First-principles data

| compound | symmetry | system | theory | remark | result | expt. |
|---|---|---|---|---|---|---|
| Mg3CdAg4 | Im-3m | - | PET-OMAD-S (machine-learned potential) | - | bulk modulus B_0 73 GPa | - |
| tantalum trialuminide | P4/mmm, No. 123 | - | PET-OMAD-S (machine-learned potential) | - | average volume per atom 16.3 Å^3/atom | TaAl3 (I4/mmm): volume 15.75 Å³/atom (293 K, diffraction) |
| ordered HfNiSn0.75Ge0.25 | P-43m, No. 215 | - | PET-OMAD-S (machine-learned potential) | - | bulk modulus B_0 132 GPa | - |
| Zn3S2Se | I-4m2, No. 119 | - | Stillinger-Weber (force field) | - | average volume per atom 20.9 Å^3/atom | - |
| GaInN2 | P-4m2 | - | DFT-PBEsol | - | crystal density 6.627 g/cc; average nearest-neighbor distance ⟨d_NN⟩ 2.014 Å; cell parameter a 3.337 Å; unit-cell edge length c 4.784 Å; mean distance d_avg of the 4 nearest atoms from the In site 2.140 Å | - |
| ordered W0.625Mo0.375 | R32, No. 155 | - | DFT-PBE | doubtful: it includes the strain energy of another functional's geometry | enthalpy of formation 0.11 eV/atom | - |
| δ-TiCu | P4/mmm, No. 123 | - | MACE-MPA-0 (machine-learned potential) | - | enthalpy of formation -0.05 eV/atom | TiCu (P4/nmm): formation enthalpy -22.25 kJ/mol (calorimetry) |
| CdZn2Se3 | I-4m2 | on the lattice of MgZn2Se3 | TPSS | - | computed band gap 1.26 eV | - |